First-principles data

| Formula | Space group | System | Method | Remark | Result | experiment |
|---|---|---|---|---|---|---|
| monoclinic ordered ZnGe₀.₅Si₀.₅N₂ | Pc, no. 7 | neutral germanium-on-zinc antisite (GeZn) (site 2 of 2), 32-atom cell, from the pure elements | PBEsol+D3 | doubtful: it includes the strain energy of another functional's geometry | formation energy 3.11 eV | - |
| omega-phase Hf | - | (0001)-oriented surface, 13.1 Å film | LDA | - | density of states within about 0.2 eV of the Fermi level 0.731 states/eV per atom | - |
| rhombohedral SnCdLi₂Ge₂ | R3m, no. 160 | - | PBEsol | - | density of states within about 0.2 eV of the Fermi level 0.172 states/eV per atom | - |
| In2Ga2S3Te | Cm | sheet, 1 layer | PBE+D3(BJ) | - | calculated band gap 1.15 eV | - |
| monoclinic ordered Hf₀.₅Zr₀.₂₅Ti₀.₂₅O₂ | P2, no. 3 | - | PBE | - | mean distance from Hf to its 6 nearest neighbours 2.085 Å | - |
| tetragonal Al₂AgCo | P4/mmm, no. 123 | - | PBEsol | - | lattice constant a 2.855 Å; lattice constant c 6.684 Å; density 6.731 g/cm³; mean distance to the nearest neighbour 2.540 Å; shortest distance between two atoms 2.451 Å | - |
| rhombohedral Sb₂Se₂Te | R3m, no. 160 | 2D form, 2 layers | PBE+D3(BJ) | - | cleavage energy 0.48 J/m2 | - |
| orthorhombic ordered InP₀.₈As₀.₂ | Imm2, no. 44 | - | PBE | - | bulk modulus 59 GPa | - |
| beta-Si₃N₄ | - | (0001)-oriented surface, 4.4 Å film | HSE06 | - | ionization potential 6.64 eV | - |
| 2H-ScCuO₂ | - | (112̄0)-oriented surface, 8.0 Å film | rigid-ion Morse (force field) | - | surface energy 1.18 J/m2 | - |
| HfSnS3Se | P3m1 | As substituting for S (site 2 of 3), 1 in 12 | TPSS | doubtful: it includes the strain energy of another functional's geometry | substitution energy 2.73 eV | - |
| orthorhombic SnHfGe₂O₈ | C222, no. 21 | neutral germanium vacancy (VGe), 36-atom cell | PBE | doubtful: the moment doesn't fit the electron count, so bands are partly filled on this k-mesh | net spin moment of the cell 2.917 μB; largest spin moment on one atom 0.576 μB | - |
| antifluorite Li₂Te | - | (111)-oriented surface, 14.9 Å film | SCAN | doubtful: it includes the strain energy of another functional's geometry | surface energy 0.27 J/m2 | - |
| triclinic Ga₂Se₂S | P1, no. 1 | arsenic-on-selenium substitution (AsSe) (site 1 of 4), 8.33% As | r2SCAN0 | - | calculated gap between filled and empty levels 0.000 eV; net spin moment of the cell 0.999 μB; largest spin moment on one atom 0.186 μB | - |
| tetragonal GeSi₂N₄ | I4̄2d, no. 122 | carbon-on-nitrogen substitution (CN), 1 in 16 | PBE | - | lattice constant a 6.609 Å; lattice constant c 6.707 Å; mean distance from the doped site to its 3 nearest neighbours 1.860 Å; change in volume per atom 1.161 % | - |
| BiSbTe₃ | - | tin-on-bismuth substitution (SnBi) in a sheet, 1 in 4 | PBE | - | work function 4.97 eV | - |
| hexagonal CuAl | P6̄m2, no. 187 | (112̄0)-oriented surface, 5.6 Å film | PET-MAD-S 1.6 (machine-learned potential) | - | surface energy 1.34 J/m2 | - |
| Hf2GeSiO8 | I-4 | - | MACE-MPA-0 (machine-learned potential) | - | elastic constant C44 76.53 GPa; highest zone-centre vibration of the computed cell 805.3 cm⁻¹; Poisson's ratio (Hill average) 0.311; longitudinal speed of sound in a polycrystal 6.669 km/s; transverse speed of sound in a polycrystal 3.494 km/s; elastic Debye temperature 535.5 K | - |
| rhombohedral ordered PbS₀.₂Se₀.₄Te₀.₄ | R3m, no. 160 | - | PBEsol | - | formation energy -0.47 eV/atom | - |
| Hf2Ta2VC5 | R3m | - | PBE | doubtful: it includes the strain energy of another functional's geometry | formation energy -0.77 eV/atom | - |
| trigonal ordered MoS₀.₂₅SeTe₀.₇₅ | P3m1, no. 156 | scandium-on-molybdenum substitution (ScMo) (site 1 of 4), 1 in 12 | rev-vdW-DF2 | - | lattice constant a 3.386 Å; lattice constant c 26.64 Å; mean distance from the doped site to its 6 nearest neighbours 2.738 Å; change in volume per atom 1.211 % | - |
| tetragonal ordered Rb₀.₅K₀.₅Br₀.₅I₀.₅ | P4/mmm, no. 123 | (110)-oriented surface, 14.1 Å film | PBE | - | mean distance to the nearest neighbour 3.499 Å; distance between the film's outermost nuclei 10.86 Å; shortest distance between two atoms 3.439 Å | - |
| Co | - | (111) film, about 8 Å thick, with Rh for the outermost Co | PBE | - | work function 5.13 eV | - |
| monoclinic ordered Sn₀.₅Ge₀.₅S₀.₅Se₁.₅ | Pm, no. 6 | 2D form, 2 layers | rev-vdW-DF2 | doubtful | ionization potential 5.80 eV | - |
| monoclinic Pb₂Si₃C₅ | C2, no. 5 | (100)-oriented surface, 15.0 Å film | r2SCAN+rVV10 | - | ionization potential 4.17 eV | - |
| trigonal ordered SnS₁.₂₅Se₀.₇₅ | P3m1, no. 156 | 2D form, 1 layer | PBE+D3(BJ) | - | cleavage energy 0.35 J/m2 | - |
| zincblende Si₀.₅Ge₀.₅ | - | (110)-oriented surface, 7.9 Å film, hydrogen-capped | WC | - | ionization potential 4.55 eV | - |
| rhombohedral ZnGaInO₄ | R3m, no. 160 | (112̄0)-oriented surface, 5.0 Å film | LDA | doubtful: the cells may differ in a second way, such as a distortion that only some of them made, so their differences needn't come from the stated change | electron affinity 4.90 eV | - |
| β-MoGe₂ | - | - | r2SCAN | - | density of states within about 0.2 eV of the Fermi level 0.183 states/eV per atom; mean Fermi velocity 4.027 10⁵ m/s | - |
| orthorhombic NbW | Cmmm, no. 65 | (010)-oriented surface, 18.2 Å film | PBE | - | surface energy 2.64 J/m2 | - |
| trigonal TiHf₂Si₃C₆ | P31m, no. 157 | - | PBE | doubtful | mean electronic relative permittivity 12.27; long-wavelength refractive index (mean over directions) 3.502 | - |
| diamond cubic Si | Fd-3m | - | PBE | - | shear modulus (Hill average) 62.12 GPa; Young's modulus (Hill average) 151.1 GPa; elastic constant C11 152.5 GPa; elastic constant C12 56.69 GPa; elastic constant C44 73.89 GPa; Poisson's ratio (Hill average) 0.216 | shear modulus 66.2 GPa, Young's modulus 160 GPa (298 K), C11 167.4 GPa (diamond structure, elastic wave velocity), C12 63.9 GPa (diamond cubic, single crystal, 300 K, picosecond acoustics phonon imaging), C44 79.6 GPa (diamond, single crystal, pure), Poisson's ratio 0.28 (diamond cubic, 300 K, (100) orientation) |